orthorhombic Zn2VN3 [#36], spin-unpolarized by HSE -> theoretical band gap 2.47 eV; vs lab value: Zn2VN3 (alloy, P63mc): band gap = 2.15 eV (film, optical transmittance edge)
Nd2MgSnO6 [P21/c] by HSE -> volume 12.6 Å³/atom